Calculated properties

Zr5Al2C3 (R-3m) by PET-OMAD-S (machine-learned potential) => volume 16.1 Å³ per atom
GeSi<sub>7</sub> (R3, No. 146), -1.5% biaxial strain in the (0001) plane by GFN1-xTB (tight binding) => volume 20.1 Å³ per atom
ZrGeO<sub>4</sub> (Cmmm, No. 65) by DFT-PBE => volume 11.5 Å³ per atom; vs observed: ZrGeO4 (I41/a): volume 10.41 Å³/atom (diffraction)
In3GaN4 (Pm), -1% biaxial strain in the (001) plane by PBEsol+D3(BJ) => volume 14.2 Å³ per atom
MoWO<sub>6</sub> (P2<sub>1</sub>, No. 4), -1.5% uniaxial strain along [010] by PW91 => volume 14.1 Å³ per atom
AlNiCoTi (Pmmm, No. 47) by revPBE => volume 12.9 Å³ per atom
CuFeP (P-62m) by DFT-PBE => volume 12.0 Å³ per atom
AlGaInP<sub>3</sub> (Imm2, No. 44), -2% biaxial strain in the (001) plane by PBE+D3(BJ) => volume 21.5 Å³ per atom
Ni<sub>3</sub>PtGeSi<sub>3</sub> (Pm, No. 6), -1% uniaxial strain along [100] by DFT-PBEsol => volume 12.9 Å³ per atom
CuPbTe<sub>2</sub> (P4/mmm, No. 123) by DFT-PBEsol => volume 26.8 Å³ per atom
ReMoO6 (P4212) by DFT-PBEsol => volume 13.5 Å³ per atom
Ga2TeSe (P63mc), +1.5% biaxial strain in the (0001) plane by PBE+D3(BJ) => volume 27.8 Å³ per atom